Computed values

1. CrB-type yttrium monosilicide: PET-OMat-S (machine-learned potential) (remark: without LO-TO splitting) highest optical phonon frequency at Γ 334 cm^-1
2. Sn2C3Si3 (Pm): PET-OMat-S (machine-learned potential) (remark: without LO-TO splitting) highest optical phonon frequency at Γ 1071 cm^-1
3. La2RuAlO6 (P4/mmm): PET-OMat-S (machine-learned potential) (remark: without LO-TO splitting) highest optical phonon frequency at Γ 725 cm^-1
4. W3SnC (Pm-3m): SevenNet-l3i5 (machine-learned potential) (remark: without LO-TO splitting) highest optical phonon frequency at Γ 439 cm^-1
5. LaLuAl2O6 (I-42m): SevenNet-l3i5 (machine-learned potential) (remark: without LO-TO splitting) highest optical phonon frequency at Γ 726 cm^-1
6. wurtzite HgTe (P63mc), +2.4% biaxial strain in the (11-20) plane: PBE (remark: without LO-TO splitting) highest optical phonon frequency at Γ 116 cm^-1 [experiment: HgTe (zinc blende, F-43m): highest zone-centre phonon = 116 cm⁻¹ (film, 1.5 K, resonant Raman scattering)]
7. ordered MgS0.5Se0.5 (R3m): r²SCAN (remark: without LO-TO splitting) highest optical phonon frequency at Γ 392 cm^-1
8. CdS2 (Pa-3), constrained to the ZnS2 lattice: PBE (remark: without LO-TO splitting) highest optical phonon frequency at Γ 541 cm^-1
9. Fe4Pt5Ni7 (P-4m2): MACE-MPA-0 (machine-learned potential) (remark: without LO-TO splitting) highest optical phonon frequency at Γ 243 cm^-1
10. tetragonal tungsten disilicide (I4/mmm): MACE-MPA-0 (machine-learned potential) (remark: without LO-TO splitting) highest optical phonon frequency at Γ 407 cm^-1 [experiment: WSi2 (I4/mmm): highest zone-centre phonon = 450 cm⁻¹ (film, Raman scattering)]
11. Cd3Zn3Se2Te4 (P3m1): PET-MAD-S 1.6 (machine-learned potential) (remark: without LO-TO splitting) highest optical phonon frequency at Γ 220 cm^-1
12. YbMg2SbBi (P3m1), [0001] axis strained by -2.25%, remaining dimensions unchanged: PBE (remark: without LO-TO splitting) highest optical phonon frequency at Γ 232 cm^-1